DFT results

Q: What does PBEsol+D3 give for wurtzite SeZn in P6₃mc (-1.2% equibiaxial strain in (101̄0))?
A: The volume is 22.1 Å³ per atom.
Measurements on unstrained SeZn (P63mc) find a volume of 22.39 Å³/atom (diffraction).

Q: What does DFT (LDA) give for LiBiTi2O6 in P4/mmm?
A: The calculated band gap is 1.89 eV.

Q: What does DFT-PBE give for the cesium lead iodide CsPbI₃ in P4/mbm (-1% equibiaxial strain in (001))?
A: The lattice constant a is 8.751 Å, the lattice constant c is 6.542 Å, the density is 4.779 g/cm³, the mean distance to the nearest neighbour is 3.373 Å, the shortest distance from I to its first shell of neighbours is 3.209 Å and the longest distance from I to its first shell of neighbours is 3.271 Å.
Experiment gives unstrained CsPbI3 (β, tetragonal perovskite, P4/mbm) a = 8.827, c = 6.299 Å (high-temperature phase).

Q: What does DFT-PBE give for SrYGaO4 in I4mm (at 16 GPa)?
A: The calculated smallest direct gap is 4.256 eV.

Q: What does DFT-PBE give for Pb₄S₅Se₂Sn₃ in R3m (-2% equibiaxial strain in (0001))?
A: The lattice constant a is 4.158 Å, the lattice constant c is 74.19 Å, the density is 6.743 g/cm³, the mean distance to the nearest neighbour is 2.956 Å, the shortest distance from S to its first shell of neighbours is 2.915 Å and the longest distance from S to its first shell of neighbours is 2.995 Å.

Q: What does DFT-PBE give for the indium gold antimonide InAuSb₂ in P3m1?
A: The density of states within about 0.2 eV of the Fermi level is 0.588 states/eV per atom and the mean Fermi velocity is 5.946 10⁵ m/s.

Task: estimate the DFT-r2SCAN result for Hf₂O₈SiTi in I4̄m2.
Answer: hole mass (harmonic mean over directions) 5.268 m_e

Q: What does DFT-PBE give for the gallium germanide Ga₃Ge in P6₃/mmc?
A: The formation energy is 0.09 eV per atom.